r2SCAN meta-GGA run on CaN6 (space group Fddd, orthorhombic), -3.6% biaxial strain in (100), no Poisson relaxation finished: electron effective mass = 0.82 m₀
DFT (PBEsol) run on Al2YLa (space group Fm-3m, cubic) finished: density = 4.778 g cm⁻³, average nearest-neighbor distance ⟨dNN⟩ = 3.168 Å, length of lattice vector a = 7.317 Å, d_min(Al–any atom) = 3.168 Å
HSE06+D3 run on Ga5Al3TeSe7 (space group P3m1), at 1.5 GPa finished: calculated energy gap = 1.06 eV
GAM run on Fe3YCa2O8 (space group P4/mmm, tetragonal) finished: net magnetization = 0.99 Bohr magnetons per atom
PBEsol+DMFT run on WV4 (space group R-3m, rhombohedral), at a pressure of 3 GPa finished: largest screened d-shell local moment in the paramagnetic phase = 0.291 μ_B, largest instantaneous d-shell magnetic moment = 1.896 μ_B, mass enhancement m*/m = 1.278
r2SCAN meta-GGA run on magnesium orthogermanate (space group I-42d, tetragonal) (remark: without LO-TO splitting) finished: ω_max(Γ) = 779 1/cm [experimental value: Mg2GeO4 (Fd-3m): highest zone-centre phonon = 777 cm⁻¹ (powder, Raman)]
DFT (PBEsol) run on OsN3O3Br (space group P63mc) (remark: doubtful) finished: hole effective mass (harmonic mean over directions) = 3.289 m₀
r2SCAN meta-GGA run on PtSr2O2F2 (space group I4/mmm, tetragonal) finished: heat of formation = -2.82 eV atom⁻¹
PBEsol+DMFT run on NiLaSb (space group P63/mmc, hexagonal), (10-10) biaxial strain, ε = +2.4% finished: largest screened d-shell local moment in the paramagnetic phase = 0.052 μ_B, largest instantaneous d-shell magnetic moment = 0.966 μ_B, mass enhancement m*/m = 1.158
DFT (PBEsol) run on SnZn3Cu12 (space group P4/mmm, tetragonal), at the lattice parameters of Ag12Zn3Sn finished: N(E) within ~0.4 eV of EF = 0.365 states/eV per atom
HSE06 hybrid DFT run on ZnCd2Mg3Te6 (space group P3m1, trigonal) finished: calculated energy gap = 1.93 eV
DFT-LDA run on Cd2AsN3 (space group Cmc21) (remark: doubtful) finished: hole effective mass (harmonic mean over directions) = 1.014 m₀
HSE06 hybrid DFT run on CoRuSrO6 (space group P312, trigonal) finished: maximum local spin moment = 0.789 μ_B
HSE06 hybrid DFT run on Cd3Au4Ti2 (space group P-3m1, trigonal) finished: calculated energy gap = 0.00 eV
TM run on AgNb2O6 (space group P-1, triclinic) (remark: doubtful: it includes the strain energy of another functional's geometry) finished: heat of formation = -2.10 eV atom⁻¹
GAM run on Ga3In2P4Sb (space group Cm, monoclinic), uniaxial strain ε = +2.4% along [010] finished: electron effective mass = 0.09 m₀
DFT (PBEsol) run on C16H8F6O6S2 (space group P-1, triclinic), at a pressure of 6 GPa finished: calculated smallest valence-to-conduction band gap at the same k-point = 1.582 eV
HSE06 hybrid DFT run on B2 HfNi finished: heat of formation = -0.34 eV atom⁻¹ [experimental value: HfNi (Cmcm): formation enthalpy = -96.6 kJ/mol (298 K, direct synthesis calorimetry)]
GLLB-SC run on Be2Si2P3Sb (space group C2, monoclinic), at the lattice parameters of Be2Si2P3As finished: calculated energy gap = 1.10 eV
DFT (PBEsol) run on L12 AgCu3 (space group Pm-3m) (remark: without LO-TO splitting) finished: ω_max(Γ) = 233 1/cm
HSE06 hybrid DFT run on CuC4N6 (space group P42/mnm, tetragonal), at the lattice parameters of MnC4N6 finished: calculated energy gap = 3.42 eV
r2SCAN+SOC run on Y4BSeS2 (space group Imma, orthorhombic), ordered, space group Imma, 46% unlike pairs (remark: doubtful: it includes the strain energy of another functional's geometry) finished: energy relative to the ordered Cmmm structure = 44.20 meV atom⁻¹
r2SCAN meta-GGA run on FeCsI3 (space group P63/mmc, hexagonal), FM finished: cell volume per atom = 40.0 Å³/atom
OFR2 run on RhCo (space group Pnma, orthorhombic), at the lattice parameters of CoNi finished: calculated energy gap = 0.00 eV
DFT (PBEsol) run on NiFeCu2Co6 (space group Amm2, orthorhombic) finished: N(E) within ~0.2 eV of EF = 0.892 states/eV per atom, spin polarization ratio near the Fermi energy = -61.03 %, maximum local spin moment = 2.450 μ_B
TASK run on Pd5Co (space group R32, rhombohedral), (0001) biaxial strain, ε = -1% finished: net magnetization = 0.65 Bohr magnetons per atom
HSE06 hybrid DFT run on ScY3O6 (space group R3, rhombohedral), uniaxial strain ε = +1.6% along [0001] finished: length of lattice vector a = 5.637 Å, unit cell dimension c = 15.04 Å, density = 4.907 g cm⁻³, average nearest-neighbor distance ⟨dNN⟩ = 2.167 Å, minimum first-shell coordination distance d_min of Sc = 2.101 Å, first-shell Sc bond distance (max.) = 2.201 Å
DFT (PBEsol) run on Sc3In3SnSe8 (space group R-3m) finished: heat of formation = -1.00 eV atom⁻¹
HSE06 hybrid DFT run on hexagonal uranous-uranic oxide finished: heat of formation = -3.40 eV atom⁻¹ [experimental value: U3O8 (Amm2): formation enthalpy = -3570 kJ/mol (298.15 K)]
DFT (PBEsol) run on RaN2 (space group C2/c, monoclinic), (010) biaxial strain, ε = -1.5% finished: N(E) within ~0.2 eV of EF = 0.557 states/eV per atom, strain energy = 2.527 meV atom⁻¹, mean in-plane stress (negative in compression) = -1.222 GPa
r2SCAN meta-GGA run on HgRbNO3Cl2 (space group P63/mmc, hexagonal), at the lattice parameters of CsHgNO3Cl2 finished: average nearest-neighbor distance ⟨dNN⟩ = 1.936 Å, ⟨d⟩ from the Rb site to its 12 NNs = 3.525 Å
MACE-MPA-0 (machine-learned potential) run on Ga5PtSc3 (space group P-62m, hexagonal) finished: heat of formation = -0.77 eV atom⁻¹